First-principles data

Formula; Symmetry; Case; Theory; Result; observed
NbAs; P63/mmc; -; PBEsol; "ρ 8.018 g/cm³; mean NN distance 2.622 Å; length of lattice vector a 3.393 Å; cell length c 6.974 Å; average As-site bond length (6 nearest neighbors) 2.622 Å"; NbAs (tetragonal, I41md): density 7.93 g/cm³
tetragonal Ga3PBi2; I-4m2, No. 119; -; PBEsol; "ρ 6.649 g/cm³; mean NN distance 2.575 Å; length of lattice vector a 4.246 Å; cell length c 18.23 Å; average Bi-site bond length (4 nearest neighbors) 2.692 Å"; -
hexagonal WNb2CN2; P-6m2, No. 187; -; PBEsol; "ρ 10.68 g/cm³; mean NN distance 2.181 Å; length of lattice vector a 2.929 Å; cell length c 8.579 Å; average W-site bond length (6 nearest neighbors) 2.152 Å"; -
monoclinic Cu3LaAl2O6; C2/m, No. 12; -; r²SCAN; "ρ 5.466 g/cm³; mean NN distance 1.904 Å; length of lattice vector a 5.425 Å; b 9.420 Å; cell length c 5.970 Å; conventional-cell β 107.3 degrees"; -
tetragonal BaIr2P2; I4/mmm, No. 139; -; PBEsol; "ρ 9.979 g/cm³; mean NN distance 2.552 Å; length of lattice vector a 3.940 Å; cell length c 12.51 Å; average Ir-site bond length (4 nearest neighbors) 2.356 Å"; a = 3.947, c = 12.559 Å (ThCr2Si2-type tetragonal, single crystal, single-crystal X-ray diffraction)
rhombohedral MgGeO2; R-3m, No. 166; -; PBEsol; "ρ 4.762 g/cm³; mean NN distance 2.189 Å; length of lattice vector a 3.119 Å; cell length c 16.01 Å; average Ge-site bond length (6 nearest neighbors) 2.361 Å"; -
CaAl2Si2-type BaCd2As2; P-3m1; -; PBEsol; "ρ 6.363 g/cm³; mean NN distance 2.838 Å; length of lattice vector a 4.503 Å; cell length c 7.608 Å; average As-site bond length (4 nearest neighbors) 2.749 Å"; a = 4.516 Å (powder, Guinier X-ray diffraction)
tetragonal lutetium niobate; I4_1/amd, No. 141; -; PBEsol; "ρ 6.599 g/cm³; mean NN distance 1.903 Å; length of lattice vector a 7.135 Å; cell length c 6.561 Å; average Nb-site bond length (4 nearest neighbors) 1.840 Å"; -
rhombohedral GaScAl2N4; R-3m, No. 166; -; PBEsol; "ρ 5.010 g/cm³; mean NN distance 2.082 Å; length of lattice vector a 2.979 Å; cell length c 29.06 Å; average Ga-site bond length (6 nearest neighbors) 2.120 Å"; -
rock-salt magnesium sulphide; -; +3% axial strain in the [001] direction; PBEsol; "ρ 2.646 g/cm³; mean NN distance 2.575 Å; smallest first-neighbour distance of sulfur 2.575 Å; longest S bond length in the first coordination shell 2.668 Å; average strain perpendicular to the loading direction -0.576 %"; unstrained MgS (cubic, Fm-3m): density 2.68 g/cm³ (theoretical density)
rhombohedral HfNbC2; R-3m, No. 166; -; PBEsol; "ρ 10.60 g/cm³; mean NN distance 2.250 Å; length of lattice vector a 3.195 Å; cell length c 15.70 Å; average Nb-site bond length (6 nearest neighbors) 2.239 Å"; -
hexagonal VGa2; P6/mmm, No. 191; -; PBEsol; "ρ 7.462 g/cm³; mean NN distance 2.537 Å; length of lattice vector a 4.324 Å; cell length c 2.617 Å; average Ga-site bond length (3 nearest neighbors) 2.496 Å"; -